{"compound": "Ge4 Ni1 Pd1", "space_group": "R3̄m", "method": "PET-OMat-S (machine-learned potential)", "volume per atom [Å^3/atom]": 17.2}
{"compound": "C2 Ti1 W1", "space_group": "R3̄m", "method": "DFT-r2SCAN", "theoretical electronic band gap [eV]": 0.00}
{"compound": "Ga1 Te1", "system": "2D sheet, fixed GaSe cell", "method": "r2SCAN+rVV10", "hole conductivity effective mass (directional harmonic mean) [m₀]": 0.180}
{"compound": "rock salt TiN", "space_group": "Fm3̄m", "system": "-0.5% axial strain in the [001] direction", "method": "MEAM (force field)", "remark": "without LO-TO splitting", "top zone-centre optical mode [cm-1]": 476}
{"compound": "rutile SnO₂", "method": "DFT-PBEsol", "volume per atom [Å^3/atom]": 12.2, "lab value": "volume = 11.91 Å³/atom (diffraction)"}
{"compound": "S1 Se1 Ti1", "space_group": "R3m", "system": "fixed MoSSe cell", "method": "DFT (LDA)", "DOS near EF (about ±0.2 eV) [states/eV per atom]": 0.452, "mean carrier speed at the Fermi energy [10⁵ m/s]": 2.134}
{"compound": "face-centered cubic Rh", "method": "DFT (LDA)", "volume per atom [Å^3/atom]": 13.3, "lab value": "volume = 13.75 Å³/atom (diffraction)"}
{"compound": "Pb2TiZrO6", "space_group": "P4/mmm", "method": "DFT-PBEsol", "heat of formation [eV/atom]": -2.42}
{"compound": "LiNbO3-type MgSnO₃", "system": "pressure: 5 GPa", "method": "PW91", "theoretical electronic band gap [eV]": 2.78, "lab value": "MgSnO3 (phase not stated): optical gap = 3.38 eV (film, direct allowed, spray-deposited from 1:1 Mg:Sn solution, annealed at 500 C, Tauc plot)"}
{"compound": "O2 Si1", "space_group": "P2₁3", "system": "-2.4% axial strain in the [110] direction", "method": "DFT-PBEsol", "volume per atom [Å^3/atom]": 14.9, "lab value": "unstrained O2 Si1 (P213): volume = 15.29 Å³/atom (diffraction)"}
{"compound": "RuMnO4", "space_group": "Pmmm", "system": "-3% biaxial strain in the (001) plane", "method": "DFT-r2SCAN", "DOS near EF (about ±0.4 eV) [states/eV per atom]": 0.295, "spin polarization ratio near the Fermi energy [%]": 5.50, "largest on-site spin moment [μB]": 2.787}
{"compound": "NiAs-type MgTe", "space_group": "P63/mmc", "system": "+2% biaxial strain in the (10-10) plane", "method": "DFT-PBEsol", "c [angstrom]": 6.943, "density [g/cc]": 4.781, "⟨dNN⟩ [angstrom]": 2.949, "d_min(Te–first shell) [angstrom]": 2.949, "maximum distance from Te to its first-shell neighbors [angstrom]": 2.992, "ε⊥ (normal to the (101̄0) plane) [%]": -1.574, "lab value": "unstrained MgTe (wurtzite, P63mc): density = 3.85 g/cm³"}
{"compound": "Ba1 O9 Sn1 Sr2 Ti2", "space_group": "P3m1", "system": "(112̄0) in-plane biaxial strain of +1%", "method": "DFT-PBE", "theoretical direct gap Eg,dir [eV]": 2.582}
{"compound": "orthorhombic perovskite NaZnF₃", "method": "DFT (LDA)", "heat of formation [eV/atom]": -2.78, "lab value": "formation enthalpy = -1341 kJ/mol, or -2.779 eV/atom (powder, 298 K, quantitative DTA of the reaction NaF + ZnF2)"}
{"compound": "Mo1 S7 Te1 W3", "system": "2D sheet, biaxially strained in plane by -1.2%", "method": "HSE06@PBE", "theoretical direct gap Eg,dir [eV]": 2.267}
{"compound": "Pb1 Se1", "space_group": "Fm3̄m", "system": "fixed CaSe cell", "method": "DFT-PBE", "⟨dNN⟩ [angstrom]": 2.979, "average distance from the Pb site to its 6 nearest neighbors [angstrom]": 2.979}
{"compound": "C5 Ge1 Si4", "space_group": "P3m1", "method": "PET-OMat-S (machine-learned potential)", "heat of formation [eV/atom]": -0.12}
{"compound": "TiZrO4", "space_group": "P-4m2", "method": "DFT-PBEsol", "density [g/cc]": 5.427, "⟨dNN⟩ [angstrom]": 1.982, "lattice constant a [angstrom]": 3.478, "c [angstrom]": 5.138, "average distance from the Ti site to its 4 nearest neighbors [angstrom]": 1.955, "lab value": "TiZrO4 (orthorhombic, Pbcn): density = 5.15 g/cm³ (theoretical density from unit cell)"}
{"compound": "Sb2SSeI2", "space_group": "Pmn21", "system": "+1.2% uniaxial strain along [010]", "method": "PBE+D3(BJ)", "me* [m₀]": 0.32}
{"compound": "Ca1 Ce1 Cu1 O4", "space_group": "Aem2", "system": "(001) in-plane biaxial strain of -1%", "method": "DFT (LDA)", "volume per atom [Å^3/atom]": 11.8}
{"compound": "C1 Ge2 Sn1 Ta2", "space_group": "I4̄m2", "method": "PET-OMat-S (machine-learned potential)", "remark": "without LO-TO splitting", "top zone-centre optical mode [cm-1]": 643}
{"compound": "Ag1 F4 Sc1", "space_group": "R3̄m", "method": "rev-vdW-DF2", "me* [m₀]": 0.63}
{"compound": "cubic Laves phase SrPd₂", "space_group": "Fd3̄m", "method": "PET-OMat-S (machine-learned potential)", "G_VRH [GPa]": 30.50, "polycrystalline Young's modulus (Hill) [GPa]": 80.95, "single-crystal elastic constant C11 [GPa]": 108.2, "single-crystal elastic constant C12 [GPa]": 62.89, "single-crystal elastic constant C44 [GPa]": 37.22, "isotropic Poisson ratio (VRH)": 0.327}
{"compound": "WZ InP", "system": "+0.8% axial strain in the [11̄00] direction", "method": "Vashishta (force field)", "energy relative to the unstrained structure [meV per atom]": 0.417, "longitudinal stress in uniaxial tension (+) or compression (−) [GPa]": 0.649}
{"compound": "CsSnI2Br perovskite", "space_group": "P4/mmm", "system": "+0.75% uniaxial strain along [100]", "method": "DFT-PBE", "theoretical electronic band gap [eV]": 0.16, "lab value": "unstrained CsSnI2Br (phase not stated): optical gap = 1.37 eV (Tauc plot)"}
{"compound": "Br3 Cl3 Cs2 Ge2", "space_group": "P4mm", "method": "PET-OMat-S (machine-learned potential)", "remark": "without LO-TO splitting", "top zone-centre optical mode [cm-1]": 260}
{"compound": "rock salt MgS", "method": "DFT-PBE", "static relative permittivity": 16.0, "lab value": "static permittivity = 11 (rock salt)"}
{"compound": "NaCl-type YSb", "method": "SevenNet-l3i5 (machine-learned potential)", "volume per atom [Å^3/atom]": 30.0, "lab value": "volume = 29.28 Å³/atom (diffraction)"}
{"compound": "WReO6", "space_group": "Pmma", "method": "MACE-MPA-0 (machine-learned potential)", "remark": "without LO-TO splitting", "top zone-centre optical mode [cm-1]": 946}
{"compound": "Bi1 Cu4 In1", "space_group": "F4̄3m", "method": "PET-OMat-S (machine-learned potential)", "heat of formation [eV/atom]": 0.09}
{"compound": "Na1 P2 Sb1", "space_group": "Fd3̄m", "method": "DFT (LDA)", "DOS near EF (about ±0.2 eV) [states/eV per atom]": 0.893}
{"compound": "Hf3 N4 Ti1", "space_group": "Pm3̄m", "system": "(001) in-plane biaxial strain of +3%", "method": "DFT-r2SCAN", "DOS near EF (about ±0.2 eV) [states/eV per atom]": 0.392, "average in-plane normal stress (+ tensile, − compressive) [GPa]": 16.35}